N-phase NaNbO3 by GLLB-SC -> calculated bandgap energy 4.99 eV [lab value: NaNbO3 (Pbcm): band gap 3.4 eV (photoconductivity)]
InN3ScY, (010) slab, ~7 Å thick, indexed on the ordered crystal's axes, outermost Y replaced by Al by PBE -> calculated bandgap energy 0.78 eV
CaGe, (001) slab, ≈8 Å thick, Ca → Gd substitution at the outermost Ca sites by PBE -> calculated bandgap energy 0.00 eV
AlGaInSb3 (11-20) surface [P3m1, trigonal], 4.4 Å thin film by PBEsol -> calculated bandgap energy 1.13 eV
BaSrZrO4 [Cmcm] by PBE -> calculated bandgap energy 3.23 eV
CsS4Sb2 [P-1, triclinic] by HSE06@PBE -> calculated bandgap energy 2.22 eV [lab value: band gap 2.05 eV (experimental gap quoted from McCarthy and Kanatzidis)]
Al2AsGa2P3 [Pm, monoclinic] by PBE0@PBE -> calculated bandgap energy 2.77 eV
CrFeCoZn [F-43m] by LDA -> calculated bandgap energy 0.00 eV
NaAs [P212121], (100) surface, 14.8 Å film by HSE03 (remark: doubtful: the gap is so narrow that the bands may be crossed or inverted) -> calculated bandgap energy 0.09 eV
LiSi2N3 [Cmc21] by revTPSS -> calculated bandgap energy 5.13 eV [lab value: optical gap 6.4 eV (the energy of exciton creation, at an unstated temperature, by diffuse reflectance)]
K2MgZnF6 [Fm-3m] by GW (G0W0@PBE) -> calculated bandgap energy 9.83 eV
AuSScSe [P3m1, trigonal], free-standing 2D crystal, 2L by HSE06 -> calculated bandgap energy 0.33 eV
As3Cs6In [P21/m, monoclinic] by rev-vdW-DF2 -> calculated bandgap energy 0.41 eV
AlAs2In2Sb (11-20) surface [P3m1, trigonal], 8.7 Å thin film by HSE06 -> calculated bandgap energy 1.63 eV
CuInTe2 (110) surface [I-42d, tetragonal], 4.5 Å thin film by PBEsol -> calculated bandgap energy 0.91 eV [lab value: bulk CuInTe2 (I-42d): band gap 1.06 eV]
HfSn2S4Se2 [Cm] by HSE06 -> calculated bandgap energy 1.38 eV
AlAs2Ga3P2 [Cm, monoclinic] by HSE06@PBE -> calculated bandgap energy 2.09 eV
Sn2TeSSe2 [P2/m], sheet, 1 layer by optB88-vdW -> calculated bandgap energy 0.00 eV
monoclinic O2Zr (010) surface, 5.2 Å thin film by HSE06@PBE -> calculated bandgap energy 3.65 eV [lab value: bulk O2Zr (P21/c): band gap 5.5 eV]
ThCr2Si2-type Co2ScSi2 by LDA -> calculated bandgap energy 0.00 eV
AlAs2In2P (010) surface [Cm, monoclinic], 6.3 Å thin film by PBE0@PBE -> calculated bandgap energy 1.89 eV
Ge2O6Sn [C2/c, monoclinic] by vdW-DF-C09 -> calculated bandgap energy 1.63 eV
Janus SSeSn, free-standing 2D crystal, 1-layer-thick film by HSE06@PBE -> calculated bandgap energy 1.60 eV [lab value: SSeSn (alloy, P-3m1): band gap 1.59 eV (nanostructure, diffuse reflectance)]
PbSb2Te4 [R-3m, rhombohedral] by HSE06 -> calculated bandgap energy 0.42 eV
t-Te (0001) surface, 15.9 Å thin film by LDA -> calculated bandgap energy 0.00 eV [lab value: bulk Te (P3121): band gap 0.34 eV (298 K)]
GeSb2Se4 [R3m] by optB86b-vdW -> calculated bandgap energy 0.24 eV
ordered Ge0.25Si0.75 [P3m1, trigonal] by PBEsol -> calculated bandgap energy 0.28 eV
CPbSiTe [R3m, rhombohedral], free-standing 2D crystal, 1-layer-thick film by r2SCAN+rVV10 -> calculated bandgap energy 0.75 eV
Bi4GeSe8Sn, free-standing 2D crystal by PBEsol -> calculated bandgap energy 0.00 eV
SnBiSbTe4, sheet by HSE06 -> calculated bandgap energy 0.88 eV
ScPO4 [I-4], (100) surface, 8.6 Å film by PBE0 -> calculated bandgap energy 4.96 eV [lab value: bulk ScPO4 (I41/amd): optical gap 7.5 eV (powder, exciton peak in VUV luminescence excitation spectrum)]
ScAlN2 [P3m1], (11-20) surface, 10.0 Å film by WC -> calculated bandgap energy 2.24 eV